Calculated properties

Formula  Space group  System  Theory  Remark  Result  experiment
zinc-blende beryllium sulphide  -  -  PBE  -  density 2.354 g cm⁻³; average nearest-neighbor distance 2.111 Å; cell parameter a 4.876 Å; S-site bond length averaged over the 4 nearest neighbours 2.111 Å  density 2.36 g/cm³ (ZnS type), a = 4.85 Å (zincblende, 298 K)
cubic Fe₂₀B₆Sn₃  Fm-3m, #225  -  PBE  -  net magnetization 1.35 μB/atom  -
Al3P2As  P3m1  -  r²SCAN  -  S-wave velocity of the polycrystalline material 4.176 km/s; θD from elastic constants 498.4 K  -
hexagonal close-packed magnesium metal  -  -  MACE-MPA-0 (machine-learned potential)  -  V/N 22.8 A^3/atom  volume 23.24 Å³/atom (diffraction)
wurtzite Si₀.₅Ge₀.₅  P6₃mc, #186  uniaxial [11-20] strain of +2.4%  LDA  -  V/N 20.9 A^3/atom  -
hexagonal Co₅Cu  P-6m2, #187  (0001) in-plane biaxial strain of -1.5%  LDA  -  net magnetization 1.27 μB/atom  -
Mg5ZnO6  C2/m  -1.5% biaxial strain in the (010) plane  revPBE+D3(BJ)  -  average electron effective mass 0.34 m0  -
trigonal SnMoS₂Se₂  P3m1, #156  -  LDA  doubtful: it includes the strain energy of another functional's geometry  formation energy -0.41 eV/atom  -
orthorhombic ordered Ta₀.₅Nb₀.₅P  Pmm2, #25  uniaxial [010] strain of +1.6%  LDA  -  electronic DOS in a window of about ±0.2 eV centered on the Fermi energy 0.172 states/eV per atom  -
α-gallium(III) oxide  -  uniaxial [1-100] strain of -1.5%  HSE06@PBE  -  calculated direct gap Eg,dir 4.624 eV  unstrained Ga2O3 (α (corundum), R-3c): smallest direct gap 5.3 eV
cubic TiGeO₄  F-43m, #216  under an applied pressure of 3 GPa  BLYP  -  V/N 23.1 A^3/atom  -
monoclinic Ga₂AlN₃  Cm, #8  ε_biax = +4.5% in the (100) plane, all other strains zero  PBEsol  -  hole conductivity effective mass (directional harmonic mean) 0.444 m0; strain energy Es 57.56 meV per atom; mean in-plane stress (negative in compression) 17.01 GPa  -
NiWO4  P2/c  -  PBE  -  average electron effective mass 0.93 m0  -
monoclinic ordered Ga₀.₂₅Al₀.₇₅P₀.₇₅As₀.₂₅  Cm, #8  -  PBEsol  -  minimum distance from Al to its nearest neighbors 2.359 Å; distance from Al to its farthest first-shell neighbor 2.449 Å  -
wurtzite magnesium selenide  P6₃mc, #186  -  SevenNet-0 (machine-learned potential)  -  V/N 27.0 A^3/atom  -
cubic Cs₂LiLaF₆  Fm-3m, #225  -  r²SCAN  without LO-TO splitting  highest optical phonon frequency at Γ 439 cm-1  -
α-GaPO4  P3121  -  SevenNet-l3i5 (machine-learned potential)  -  formation energy -2.12 eV/atom  formation enthalpy -1413 kJ/mol (trigonal)
alpha-sodium hydroxide  Cmcm, #63  (001) in-plane biaxial strain of +4.5%  r²SCAN  -  lattice strain Δd/d0 of the (001) planes -1.372 %  -
orthorhombic Ge₂Si  Imm2, #44  -  PET-OMAD-S (machine-learned potential)  -  V/N 21.7 A^3/atom  -
Hf2SnSiO8  I-4m2  +1% biaxial strain in the (001) plane  r²SCAN  -  cell parameter a 6.746 Å; lattice constant c 6.337 Å; density 7.277 g cm⁻³; average nearest-neighbor distance 1.840 Å; minimum distance from Sn to its nearest neighbors 1.917 Å; distance from Sn to its farthest first-shell neighbor 1.917 Å  -
half-Heusler lithium zinc phosphide  -  -  rSCAN  -  V/N 15.5 A^3/atom  volume 16.08 Å³/atom (diffraction)
TiNbGeSi3  C222  -  PET-OMat-S (machine-learned potential)  -  polycrystalline shear modulus in the Voigt-Reuss-Hill approximation 108.9 GPa; modulus of elasticity (Hill average) 263.1 GPa  -
orthorhombic ordered AlP₀.₇₅As₀.₂₅  Amm2, #38  -  PW91  -  average electron effective mass 0.31 m0  -
cubic V₆PdSi  Pm-3, #200  -  MACE-MPA-0 (machine-learned potential)  -  bulk elastic modulus 171 GPa  -